Computed values

formula & symmetry & case & measured & theory & result \\
\hline
orthorhombic AgCNS & Pnnm & +2% biaxial strain in the (001) plane & unstrained AgCNS (Pnnm): volume 20.16 Å³/atom (diffraction) & PET-OMat-S (machine-learned potential) & V/N 22 Å^3/atom \\
CoRu & P-3m1 & - & - & DFT (LDA) & density of states within about 0.4 eV of the Fermi energy 1.745 states/eV per atom; spin polarisation of the electronic states near the Fermi level -29.89 %; highest spin moment of any atom 1.097 μ_B \\
NbW$_3$S$_4$Se$_4$ & Imm2 & - & - & rVV10 & density of states within about 0.4 eV of the Fermi energy 0.341 states/eV per atom \\
C13H10N4O5 & C2 & at 1 GPa & C13H10N4O5 (C2): a = 20.95, b = 4.712, c = 6.715 Å (single crystal, single-crystal X-ray diffraction, on the paper's own axes) & r2SCAN+D3(BJ) & lattice parameter a 20.02 angstrom; cell length b 4.679 angstrom; unit-cell parameter c 6.545 angstrom; mass density 1.737 g/cm3; mean nearest-neighbour (NN) spacing 1.147 angstrom; minimum distance from O to its nearest neighbors 1.223 angstrom \\